DFT results

Crystal  Space group  measured  Method  Volume per atom [Å^3/atom]
TcMg₂O₄  C2/c  -  r2SCAN  10.7
Pd₂OsCo₂  P6₃/mmc  -  r2SCAN  13.3
Al2Se3  Cc  volume 24.63 Å³/atom (diffraction)  HSE06  25.5
UO₃ (uranium(VI) oxide)  P2₁2₁2₁  UO3 (Pm-3m): volume 18.06 Å³/atom (diffraction)  r2SCAN  13.5
CaLuO2Cl  P2/m  -  r2SCAN+U  16.8
Cs₃N₂Br₉  Imm2  -  r2SCAN  37.8
Ni₆TiHf  P6₃/mmc  -  r2SCAN  12.0
OsEu₂H₆  I4/mmm  -  r2SCAN  13.4
VTiO₄  Cmmm  -  HSE06  10.0
Mg5TeO6(TeO3)2  P3  -  r2SCAN+rVV10  12.6
NiPbSr₃O₆  R-3c  -  r2SCAN+U  14.1
Pb2Bi2O4Te  I4/mmm  -  HSE06  21.1
AgCuS (silver copper sulfide)  P4/nmm  AgCuS (Pmc21): volume 17.63 Å³/atom (120 K, diffraction)  r2SCAN  15.9
Mn₃Ge₂Sb  Cmcm  -  r2SCAN  17.9
AgIrSc₂  Fm-3m  -  PBE  18.3
PdLaO₃  R-3c  PdLaO3 (Pnma): volume 12.86 Å³/atom (diffraction)  r2SCAN  12.8